vdW-DF-cx gives S1 Sb2 in No. 164 a magnetization M of 0.00 μB per atom. r2SCAN predicts that Sr5FeMo4O15 in C2/m (remark: the magnetic order is undecided) has a magnetization M of 0.00 μB per atom. r2SCAN predicts that Al1 Ca1 O4 Y1 in No. 39 has a magnetization M of 0.00 μB per atom. r²SCAN+rVV10 predicts that LaNb2Os2 in I4/mmm has a magnetization M of 0.00 μB per atom. r2SCAN predicts that La1 Pt3 Si1 in No. 99 has a magnetization M of 0.00 μB per atom. r2SCAN gives Be1 Fe2 Ti3 in No. 123 a magnetization M of 0.00 μB per atom. r2SCAN predicts that Sr2LuOsO6 in P21/c has a magnetization M of 0.00 μB per atom. r2SCAN gives Al1 F1 O1 in No. 62 a magnetization M of 0.00 μB per atom. r2SCAN predicts that MnFe3 in P4/mmm has a magnetization M of 0.00 μB per atom. r²SCAN+rVV10 predicts that Pb3Ga4O12 in P-1 has a magnetization M of 0.00 μB per atom. r2SCAN gives SrCu2Se2 in P-3m1 a magnetization M of 0.00 μB per atom. r2SCAN gives Al1 Mn1 Ni6 in No. 123 a magnetization M of 0.81 μB per atom. In the lab, Al1 Mn1 Ni6 (alloy, Pm-3m) shows a saturation moment per atom of 0.4662 μB (vibrating sample magnetometer down to 4.2 K). r²SCAN+U predicts that Cu3(AsO4)2 in P-1 has a magnetization M of 0.00 μB per atom. r2SCAN gives C2 Ta1 U1 in No. 166 a magnetization M of 0.00 μB per atom. r2SCAN predicts that AlF3 in Pm-3m has a magnetization M of 0.00 μB per atom. r²SCAN+rVV10 predicts that Bi2 Ge1 In2 in No. 2 has a magnetization M of 0.00 μB per atom.